Calculated properties

Task: estimate the r²SCAN result for monoclinic Sn₂BiSbSe₅ [Cm].
Answer: formation energy -0.34 eV atom⁻¹

Q: What does r2SCAN+D3(BJ)-ATM+SOC give for In substituting for Zn (In_Zn) in tetragonal Ta₂MoZn [P4/mmm] (1 of 8 replaced) (remark: doubtful: it includes the strain energy of another functional's geometry)?
A: The substitution energy E_sub is 0.53 eV.

Task: estimate the N12 result for a (010)-oriented TiNiSi-type MnNiGe surface (5.4 Å slab).
Answer: density of states N(E) averaged over approximately EF ± 0.2 eV 0.810 states/eV per atom, spin polarisation near the Fermi level -37.33 % and maximum local spin moment 3.559 μB

Q: What does DD-RSH-CAM give for the neutral As vacancy (V_As) (site 4 of 5) in monoclinic GaAl₇P₃As₅ [Pm] (calculated in a cell of 32 atoms) (remark: doubtful)?
A: The total spin moment per cell is 1 μB.

Q: What does r2SCAN+SOC give for the (11-20) surface of HgInPSe [R3m] (10.5 Å film) (remark: doubtful: it includes the strain energy of another functional's geometry)?
A: The E_surf is 0.44 J/m2.

Task: estimate the mBEEF result for Ti6Ni7Al16 [Fm-3m] (remark: doubtful: it includes the strain energy of another functional's geometry).
Answer: formation energy -0.64 eV atom⁻¹

In experiments on Zr3N4 (I-43d), a = 6.74 Å (diffraction) and the density is 7.15 g/cm³ (cubic (c-Zr3N4)).
Task: estimate the HSE06 result for Th3P4-type Zr₃N₄.
Answer: lattice parameter a 6.738 angstrom, ρ 7.160 g cm⁻³, nearest-neighbor distance averaged over all atoms 2.213 angstrom and average distance between Zr and its 8 nearest neighbours 2.337 angstrom

Q: What does r²SCAN give for neutral Ag on the Co site (Ag_Co) in tetragonal CoAgCu₃ [I4mm] (relative to the pure elements, supercell of 25 atoms) (remark: doubtful: the cells may be in different spin or electronic states, so their differences needn't come from the stated change)?
A: The formation energy is 0.16 eV.

Q: What does LDA give for Cl substituting for F (Cl_F) in tetragonal K₃SeO₄F [I4/mcm] (1 of 4 replaced)?
A: The calculated max. energy gap near EF is 4.024 eV and the calculated E_LUMO − E_HOMO is 4.024 eV.

Q: What does optB86b-vdW give for Ir substituting for Rh (Ir_Rh) in orthorhombic MgZrRh [Pnma] (1 of 8 replaced) (remark: doubtful: it includes the strain energy of another functional's geometry)?
A: The substitution energy E_sub is -0.32 eV.

Q: What does GGA-PBEsol give for a (110)-oriented cubic ordered LaIn₀.₅Ga₀.₅ surface [Fm3̄m] (13.5 Å slab)?
A: The E_vac − EF is 3.17 eV.

Q: What does N12 give for monoclinic GeSSe [P2₁/c] (remark: doubtful: it includes the strain energy of another functional's geometry)?
A: The formation energy is -0.31 eV atom⁻¹.

Q: What does r²SCAN give for a (010)-oriented orthorhombic Ca₆Pt₅Ag surface [Cmmm] (22.0 Å slab)?
A: The E_vac − EF is 2.85 eV.

Task: estimate the HSE06 result for monoclinic In₂TaNbO₈ [C2].
Answer: calculated band gap 4.78 eV

Q: What does rev-vdW-DF2 give for a neutral Al-on-Si antisite in La3AuAl3Si2 [P31m] (27-atom cell, from the pure elements) (remark: doubtful: it includes the strain energy of another functional's geometry)?
A: The formation energy is 0.53 eV.

Q: What does MS-B86bl give for a (110)-oriented tetragonal MgLa₂Y surface [P4mm] (10.4 Å slab)?
A: The density of states N(E) averaged over approximately EF ± 0.2 eV is 1.360 states/eV per atom.